In experiments on unstrained SnF2 (P212121), the volume is 18.11 Å³/atom (diffraction). Calculations on SnF2 (P41212) (-1% biaxial strain in the (110) plane) with PBE yield a volume of 19.6 Å³/atom.

Calculations on La3ScGe3 (No. 187) (pressure: 4.5 GPa) with PBE yield a volume of 27.2 Å³/atom.

With SevenNet-0 (machine-learned potential), we obtain for CoPdNi (No. 156) a volume of 12.6 Å³/atom.

With PBE+D3(BJ), we obtain for Ba2AuAlCl8 (No. 99) a volume of 26.9 Å³/atom.

Calculations on HfSnO4 (P2/c) (-2.4% biaxial strain in the (010) plane) with SevenNet-l3i5 (machine-learned potential) yield a volume of 13.9 Å³/atom.

When unstrained NaOH (P21/m) is measured, the volume is 10.98 Å³/atom (diffraction). Calculations on monoclinic NaOH (uniaxial [100] strain of -2%) with PBE yield a volume of 11.1 Å³/atom.

When MnRh (Pm-3m) is measured, the volume is 14.20 Å³/atom (diffraction). With LDA, we obtain for CsCl-type MnRh a volume of 12.9 Å³/atom.

Calculations on AuCu3Sn4 (Pmma) with PET-MAD-S 1.6 (machine-learned potential) yield a volume of 19.9 Å³/atom.